Computed values

Ni3Sn2Bi2 in C2/m, -2% (010) biaxial strain / r2SCAN / V/N: 18.9 Å³ per atom
SnBi2Te4 in I-4m2 / PBE / V/N: 35.9 Å³ per atom
BaCo2SbAsO8 in R3 / PBE / V/N: 14.5 Å³ per atom
Pt5RuGe2Si in Pm / PBE / V/N: 15.5 Å³ per atom
SrZrO3 in Amm2 / MACE-MPA-0 (machine-learned potential) / V/N: 14.9 Å³ per atom; vs measured: SrZrO3 (Pnma): volume = 13.79 Å³/atom (diffraction)
InS in F-43m / PBE / V/N: 31.5 Å³ per atom; vs measured: InS (Pnnm): volume = 23.29 Å³/atom (diffraction)
La2NiAlO6 in P4/mmm / CHGNet 0.3.0 (machine-learned potential) / V/N: 11.3 Å³ per atom
WMoS3Te in P3m1 / PBE+D3(BJ) / V/N: 18.8 Å³ per atom
LaYAl2O6 in R32, -0.8% (0001) biaxial strain / PBEsol / V/N: 10.4 Å³ per atom
Hf2Ti3CN4 in R3m, -2% (0001) biaxial strain / PBE / V/N: 10.3 Å³ per atom
ordered Ga0.5Al0.5Sb in P3m1 / PBEsol / V/N: 28.8 Å³ per atom
4H-SiC in P63mc, +4.5% (0001) biaxial strain / PBE / V/N: 11.4 Å³ per atom; vs measured: unstrained SiC (R3m): volume = 10.36 Å³/atom (diffraction)
ordered Ge0.5SiSn0.5C in Cm, -0.75% (100) biaxial strain / PBE / V/N: 15.3 Å³ per atom
PbOsPAs in P3m1 / PBE / V/N: 25.2 Å³ per atom
Cd2MgSeTe2 in P3m1, -1% (0001) biaxial strain / PBE / V/N: 32.9 Å³ per atom
ordered In0.2Ga0.8Sb in R3m, -1% uniaxial strain parallel to [0001] / PBEsol / V/N: 29.6 Å³ per atom